Calculations on BaAgInSn2 [Imm2] with r2SCAN meta-GGA yield a volume of 29 Å³ per atom.
When NiS (R3m) is measured, the volume is 13.96 Å³/atom (diffraction). Calculations on NiS [No. 225] with r2SCAN meta-GGA yield a volume of 13 Å³ per atom.
Calculations on GaAuMg6 [No. 139] with r2SCAN meta-GGA yield a volume of 20 Å³ per atom.
With HSE06 hybrid DFT, we obtain for Li2Ge4Sb5As [Cm] a volume of 28 Å³ per atom.
Calculations on GaSrBa [No. 216] with AM05 yield a volume of 41 Å³ per atom.
With HSE06 hybrid DFT, we obtain for Cr2MnMo6W3 [No. 44] a volume of 14 Å³ per atom.
Calculations on MgZn7O8 [P3m1] with SevenNet-l3i5 (machine-learned potential) yield a volume of 12 Å³ per atom.
With HSE06 hybrid DFT, we obtain for MgCaSeS [No. 38] a volume of 24 Å³ per atom.
Calculations on HgKRbO2 [No. 107] with PET-MAD-S 1.6 (machine-learned potential) yield a volume of 23 Å³ per atom.
With TM, we obtain for NbZrBa2O6 [No. 225] (6 GPa) a volume of 14 Å³ per atom.
With DFT (PBEsol), we obtain for ScYS2 [No. 8] a volume of 19 Å³ per atom.
Measurements on unstrained NbNaO3 (R-3) find a volume of 12.83 Å³/atom (diffraction). With vdW-DF2, we obtain for ilmenite-type NbNaO3 ((0001) biaxial strain, ε = -2%) a volume of 13 Å³ per atom.